Computed values

Compound; Symmetry; Case; Functional; Remark; Calculated band gap [eV]; measured
SeS; P1; at 1.5 GPa; HSEsol; -; 2.10; -
PtFeSe; P-3m1; same cell size and shape as FeNiSe; HSE06+D3(BJ); -; 0.00; -
FrAgCu2S2; C2/c; C2/c order; r2SCAN; -; 2.01; -
Al₅Ni₃PtCo; I4mm; biaxially strained by +3% in the (001) plane, cell otherwise fixed; PBEsol; -; 0.00; -
rock-salt zinc telluride; -; -; HSE06; -; 0.00; "ZnTe (phase not stated): band gap = 2.26 eV (300 K, direct; zincblende and wurtzite not distinguished)"
rock-salt ScN; Fm-3m; +1% biaxial strain in the (001) plane, other dimensions held; PBEsol; -; 0.00; unstrained ScN (Fm-3m): band gap = 0.9 eV
MgZn3Po4; P-43m; -; HSE06; -; 0.71; -
Ga₅N₃As₂; R3m; same cell size and shape as Ga₅N₃P₂; PBEsol; -; 0.00; -
BiIn₂Cu; R3m; -; AM05; -; 0.00; -
InNi₂La₂; P4/mbm; -; PBEsol; -; 0.00; band gap = 0 eV (a metal, no gap)
ZnSnGePAs; P1; +1% biaxial strain in the (001) plane; LDA; doubtful: the gap is so narrow that the bands may be crossed or inverted; 0.07; -
W2CrSe4Te2; P3m1; -0.75% biaxial strain in the (0001) plane; HSE06; -; 1.19; -
Ga₂Se₂Te; I4₁md; +1.5% biaxial strain parallel to (001); r2SCAN+D3(BJ); -; 2.17; -
lanthanum(III) hydride; P6₃/mmc; -; HSE06; -; 1.11; LaH3 (Fm-3m): optical gap = 1.87 eV
Ga₃Al₃Ag₈; Pm; Pm ordering, 29% unlike pairs; HSE06; -; 0.00; -
Mg₆Ba₂Si₂Ge; Ima2; -; HSE06; -; 0.00; -
Sn₂CdPbTeSe₃; Pmm2; -; r2SCAN; -; 0.00; -
La3In2Ga; P-3m1; +1.6% biaxial strain in the (11-20) plane, other dimensions held; HSE06; -; 0.00; -
CuMn₇O₈; P4/mmm; -; HISS; not the ground state; 0.00; -
SnGeSe₂; R-3m; uniaxial strain ∥ [11-20]: +2%; mBEEF; -; 0.00; -
Ca2AgSbS4; P2/m; -; HSE12s; -; 1.73; -
zinc silicon diphosphide; Pna2₁; uniaxial strain ∥ [100]: -0.75%; r2SCANh; -; 2.20; unstrained ZnSiP2 (chalcopyrite, I-42d): band gap = 2.07 eV (298 K, pseudodirect, possibly indirect)
Al₄RuPt₂; R3m; same cell size and shape as Ni₂RuAl₄; PBEsol; -; 0.00; -
Ge₂H₁₂B₂N₂; P2₁/c; under an applied pressure of 2 GPa; LC-ωPBE; -; 9.82; -
barium diazide; P2₁/m; -; r2SCAN; -; 4.25; -
BaHgAsF; P4/nmm; at 4.5 GPa; WC; -; 0.00; -
SnZrGe2O8; P-42m; -; TASK; -; 2.64; -
MgZr2Pt4Zn; R3m; R3m order with 50% unlike pairs; HSE06; -; 0.00; -
Zn₃HgS₄; P3m1; +2% biaxial strain parallel to (0001); MN12-SX; -; 1.78; -
NiCuBaF₆; C2; -; PBEsol+DMFT; -; 5.88; -
NiAs-type baria; -; -1.6% biaxial strain parallel to (11-20); evGW0@r2SCAN; -; 3.92; unstrained BaO (Fm-3m): band gap = 3.9 eV
InTi₂Te₄; P2/m; same cell size and shape as Zr₂InTe₄; HISS; -; 0.00; -